First-principles data

With r2SCAN+rVV10, we obtain for SnAl2MgSb4 (space group I-4, #82) a G of 24 GPa and a Young's modulus of 62 GPa.

With DFT-r2SCAN, we obtain for Ir5Si3 (space group R-3m) a magnetization M of 0.00 μB/atom.

With r2SCAN+rVV10, we obtain for AlZnAsSe (space group R3m, #160) a density of 4.52 g/cm3 and a cohesive energy of 3.51 eV per atom.

With DFT-r2SCAN, we obtain for TaHfN2 (space group R-3m, #166) a G of 159 GPa and a Young's modulus of 409 GPa.

Calculations on ZnAg2GeSe4 (space group I-4, #82) (temperature: 300) with Boltzmann equation in PET-MAD, on a structure that the potential relaxed and DFT didn't yield an off-diagonal fraction κOD/κL at 300 K (phonon Boltzmann transport, MLFF) of 22.12 %, a fraction of the scattering of heat-carrying phonons arising from four-phonon (4ph) processes at 300 K in a Boltzmann transport calculation with a machine learning interatomic potential (MLIP) of 30.2 %, a cutoff MFP giving half of the total lattice thermal conductivity at 300 K by the BTE with a machine-learned force field of 5.8 nm, a κL along a at 300 K (MLIP, BTE) of 0.63 W/(m·K), a MLIP-BTE κl ∥ b at 300 K of 0.63 W/(m·K) and a c-axis κ_lat at 300 K from Boltzmann transport with a machine-learned force field of 0.52 W/(m·K).

Calculations on ζ-Ti4N3 with DFT-r2SCAN yield a mean atomic volume of 10.7 A^3/atom.

Calculations on B1 indium monoantimonide with r2SCAN+rVV10 yield a heat of formation of -0.06 eV per atom. In the lab, InSb (F-43m) shows a formation enthalpy of -30.5 kJ/mol (298.15 K).

With harmonic phonons (r2SCAN+U, with PBEsol+U's Born charges), we obtain for FeCa9O10 (space group C2/m, #12) (element: Fe) a lowest ω_opt(Γ) (r2SCAN+U, < 0 if imaginary) of 116 1/cm, a r2SCAN+U maximum zone-center phonon frequency without the nonanalytic correction of 508 1/cm, a lowest phonon frequency at cell-doubling wave vectors (r2SCAN+U, negative if imaginary) of 82 1/cm, a frequency of the most unstable phonon mode from r²SCAN+U (negative, or 0 if all modes are stable) of 0 1/cm, a maximum phonon frequency (r2SCAN+U) of 566 1/cm and an average vibrational frequency from r2SCAN with a Hubbard U correction of 293 1/cm.

With DFT-r2SCAN, we obtain for Mg3BiN (space group P63/mmc) a mean atomic volume of 18.9 A^3/atom.

Calculations on SnAl2In2Te4 (space group C2, #5) (temperature: 600, bands: hse06, carriers: electrons, doping: 19) with perturbation theory (r2SCAN) yield an ε_inf specified in the AMSET settings of 9.2.

With r2SCAN+rVV10, we obtain for NaHTe (space group P2_1/m, #11) a mean atomic volume of 23.4 A^3/atom.

With DFT-r2SCAN, we obtain for Al2CoFeMnB2 (space group P2/m, #10) a G of 135 GPa and a Young's modulus of 322 GPa.

Calculations on Cu2Zn2SiS2Cl2 (space group I-4m2) with DFT-HSE06 yield a calculated minimum vertical gap between the valence and conduction bands of 2.69 eV, a density of 3.78 g/cm3 and a decomposition energy ΔEd (compound minus competing phases) of 226 meV/atom.

Calculations on a (100) slab of AlTa5Sb2 (space group I4/mcm, #140) with r2SCAN+rVV10 yield a surface energy per unit area of 1.98 J/m2.

Calculations on InHg (space group P4/mmm, #123) with r2SCAN+rVV10 yield a heat of formation of 0.01 eV per atom.

Calculations on PtPbSe3 (space group R-3, #148) with r2SCAN's bands fitted to HSE06's (with spin-orbit coupling) yield a HSE06 band gap of the underlying bands, including spin–orbit coupling of 0.59 eV.

Calculations on C2F4 (space group P21/c) with the Bethe-Salpeter equation for an X-ray absorption spectrum (on r2SCAN's bands) yield a BSE-calculated cross-section σ at the first peak of the carbon K-edge NEXAFS spectrum of 7.10 Mb.

Calculations on dilithium peroxide (space group P-6, #174) with DFT-HSE06 yield a calculated minimum vertical gap between the valence and conduction bands of 4.66 eV. In the lab, Li2O2 (P63/mmc) shows an optical gap of 3.0 eV (powder, 295 K, UV/Vis diffuse reflectance).

Calculations on Cu2HgSiS4 (space group I-4) with DFT-HSE06 yield a heat of formation of -0.51 eV per atom.

Calculations on Ba2Sc2O5 (space group Pbam) with DFT-r2SCAN yield a mean atomic volume of 15.6 A^3/atom.

Calculations on BaCu2O4 (space group C2/m) (temperature: 300) with Boltzmann equation in the hybrid HSE06 yield an average κL at 300 K (HSE06, BTE) of 9.03 W/(m·K), a lowest directional lattice thermal conductivity at 300 K from the Boltzmann transport equation with HSE06 of 1.45 W/(m·K), a ratio of κL along the most conductive direction to that along the least conductive at 300 K (Boltzmann transport, HSE06) of 16.33, a mean ratio of phonon linewidth to phonon frequency at 300 K from the Boltzmann equation with HSE06 force constants of 2.50 % and a fractional contribution of the wave-like channel to κph at T = 300 K (BTE, HSE06 force constants) of 5.98 %.

Calculations on Zn5Cd3Br16 (space group C2, #5) (temperature: 200) with Boltzmann equation in r2SCAN+rVV10 yield a mean fractional phonon linewidth at T = 200 K from r²SCAN Boltzmann transport calculations of 2.57 % and a coherence fraction κC/(κP + κC) at 200 K from r2SCAN BTE calculations of 38.71 %.

Calculations on a (110) slab of Heusler GaTaRu2 with DFT-r2SCAN yield an electron work function of 4.56 eV.

With DFT-r2SCAN, we obtain for pyrite-type iridium(IV) oxide a G of 159 GPa and a Young's modulus of 410 GPa.

With DFT-r2SCAN, we obtain for B2O3NH3 (space group P1, #1) a G of 24 GPa and a Young's modulus of 63 GPa.

With DFT-r2SCAN, we obtain for CdMgSb2 (space group P2_12_12_1, #19) a magnetization M of 0.00 μB/atom.

With DFT-r2SCAN, we obtain for NdNa3As (space group P4/nmm, #129) an intrinsic resistivity at 300 K of 23.8 μΩ-cm.

Calculations on Mo2SiAs (space group P-6m2, #187) with DFT-PBEsol yield a magnetization M of 0.00 μB/atom.

Calculations on NiGa2 (space group Fm-3m) (spin-orbit: if heavy) with DFT-r2SCAN yield a logarithmic average phonon frequency ω_log in r2SCAN, including any spin-orbit correction of 15.1 meV, a clean-limit London penetration depth (r2SCAN, with any spin-orbit correction) of 28 nm, an intrinsic coherence length ξ0 (r²SCAN, SOC-corrected where applicable) of 2467 nm and a λ⟨ω²⟩ (r2SCAN, with any SOC correction) of 137 meV².

Calculations on PdCs2C2 (space group P-3m1, #164) with DFT-r2SCAN yield a calculated VBM–CBM gap of 1.89 eV.

Calculations on Al4ZnP4S (space group P3m1, #156) with HSE06 with spin-orbit coupling where it matters, over all directions yield an electron effective mass m* of 0.39 mₑ.

Calculations on VZrCr2O6 (space group P-31c, #163) with DFT-HSE06 yield a calculated minimum vertical gap between the valence and conduction bands of 2.33 eV.